Calculated properties

Ga2In5PSb6 (space group R3m, #160); HSE06; formation energy from the elements: -0.22 eV atom⁻¹
AlIn2BSb4 (space group Pmm2, #25), point defect Be(B), 1 in 4; LDA (remark: doubtful: it includes the strain energy of another functional's geometry); substitution energy E_sub: -1.54 eV
MgZrSb, (100) film, about 11 Å thick (on the ordered crystal's own axes), with Zn for the outermost Mg; PBEsol; work function: 3.97 eV
HfTi3Ga2 (space group Pmc21), neutral Ti interstitial, 24-atom cell; HSE06; average DOS within approximately ±0.4 eV of the Fermi level: 0.626 states/eV per atom
intermetallic MnCuGa (space group P-6m2, #187); PBEsol+DMFT; largest long-lived d-shell local moment in the paramagnetic state: 3.082 Bohr magnetons; largest equal-time local magnetic moment of any d shell: 3.338 Bohr magnetons
wurtzite-stannite copper cadmium tin sulfide; r2SCAN; calculated largest eigenvalue gap in the neighborhood of the Fermi level: 0.605 eV; calculated electronic gap between occupied and empty levels: 0.329 eV; vs observed: Cu2CdSnS4 (stannite, I-42m): band gap = 1.29 eV (direct)
Rh4Co (space group I4/m), (110) surface, 12.5 Å film; HSE06; net magnetization: 1.31 μB/atom
intermetallic SrAu2Ag2 (space group I4/mmm, #139); r2SCAN; average DOS within approximately ±0.4 eV of the Fermi level: 0.328 states/eV per atom
barium lanthanum zinc oxide BaLa2ZnO5 (space group I4/mcm, #140), point defect Sr(Ba), 1 in 4; M06-HF; calculated largest eigenvalue gap in the neighborhood of the Fermi level: 11.58 eV; calculated electronic gap between occupied and empty levels: 11.58 eV; vs observed: BaLa2ZnO5 (I4/mcm): optical gap = 4.7 eV (roughly, from a Tauc plot for an indirect gap, at an unstated temperature, by diffuse reflectance, on a powder)
Ge4Si (space group C2/m), (100) surface, 17.2 Å film, hydrogen-capped; PBEsol; conduction band minimum below the vacuum level: 3.77 eV
YIrBi (space group P-62m), (10-10) surface, 19.7 Å film; r2SCAN; average DOS within approximately ±0.2 eV of the Fermi level: 0.503 states/eV per atom
hafnium gallium carbide Hf2GaC (space group R-3m, #166), (11-20) face, 4.9 Å film; rev-vdW-DF2 (remark: doubtful: it includes the strain energy of another functional's geometry); surface energy per unit area: 2.65 J/m²
intermetallic TiPt7 (space group C2/m, #12), point defect Mo(Ti), 1 in 4; r2SCAN+SOC; average DOS within approximately ±0.4 eV of the Fermi level: 0.851 states/eV per atom
intermetallic YAu4Sn(110) slab (space group P4/mmm, #123), 10.3 Å film; HSE06 (remark: doubtful: it includes the strain energy of another functional's geometry); surface energy per unit area: 0.64 J/m²
intermetallic MnAuZn6 (space group P4/mmm, #123); LDA; average DOS within approximately ±0.4 eV of the Fermi level: 0.368 states/eV per atom; degree of spin polarisation around EF: -22.84 %; largest single-site spin moment (m_max): 2.727 Bohr magnetons
intermetallic Mg5Ga4Al4 (space group P-1, #2), neutral point defect V(Ga), 26-atom cell, from the pure elements; PET-OMAD-S (machine-learned potential); E_form: 0.86 eV
intermetallic SrNiCuGa (space group R3m, #160), point defect Ba(Sr), 1 in 8; PBEsol; average DOS within approximately ±0.4 eV of the Fermi level: 0.542 states/eV per atom
orthorhombic strontium stannate (space group Pnma, #62); SOGGA; calculated largest eigenvalue gap in the neighborhood of the Fermi level: 1.953 eV; calculated electronic gap between occupied and empty levels: 1.953 eV; vs observed: band gap = 4.1 eV
Al2CuSe3I(010) slab (space group Cm, #8), 5.8 Å film; r2SCAN+D3(BJ)-ATM; E_vac − E_VBM: 5.03 eV
indium niobium oxide InNbO3, neutral point defect V(In) in a sheet, 30-atom cell; r2SCAN+rVV10 (remark: doubtful); E_vac − E_VBM: 5.91 eV
BaBiO3 (space group P-1), Sb substituting for Bi (site 2 of 2), 1 in 6; OFR2 (remark: doubtful: it includes the strain energy of another functional's geometry); substitution energy E_sub: -2.08 eV
MnLa4OS6 (space group P63mc, #186); DD-RSH-CAM (remark: not the ground state); calculated largest eigenvalue gap in the neighborhood of the Fermi level: 3.664 eV; calculated electronic gap between occupied and empty levels: 3.664 eV; largest single-site spin moment (m_max): 4.608 Bohr magnetons
SbP (antimony phosphide) (space group P-1, #2); r2SCAN+D3(BJ); average DOS within approximately ±0.4 eV of the Fermi level: 0.193 states/eV per atom
Hf2PdNiSi4 (space group Pm); HISS; average DOS within approximately ±0.4 eV of the Fermi level: 0.350 states/eV per atom
Hf4CoP (space group P4/mcc); r2SCAN; formation energy from the elements: -0.62 eV atom⁻¹
intermetallic PdNiSn(10-10) slab (space group P-62m, #189), 12.2 Å film; SG4; work function: 4.57 eV
Rb2TeCl2Br4 (space group I4/m); HSE06; calculated band gap: 2.80 eV
tantalum tungsten oxide Ta2W2O11 (space group R-3m, #166), point defect Zr(Ta), 1 in 4; HSE06+D3(BJ); calculated largest eigenvalue gap in the neighborhood of the Fermi level: 3.838 eV; calculated electronic gap between occupied and empty levels: 0.000 eV; net spin magnetisation per cell: 1 Bohr magnetons; largest single-site spin moment (m_max): 0.322 Bohr magnetons
C15 V2Ta (space group Fd-3m, #227), point defect Mn(V), 1 in 16; HSE06; average DOS within approximately ±0.4 eV of the Fermi level: 0.884 states/eV per atom
CaYRhPd (space group F-43m), Au substituting for Pd, 1 in 8; optB88-vdW; average DOS within approximately ±0.4 eV of the Fermi level: 0.455 states/eV per atom
KPtF6 (potassium hexafluoroplatinate(V)) (space group R-3m, #166), point defect Sr(K), 12.5% Sr; HSE06 (remark: doubtful: the cells may be in different spin or electronic states, so their differences needn't come from the stated change); average DOS within approximately ±0.4 eV of the Fermi level: 0.453 states/eV per atom
V4O3F5 (space group Imm2, #44); SOGGA; largest single-site spin moment (m_max): 2.275 Bohr magnetons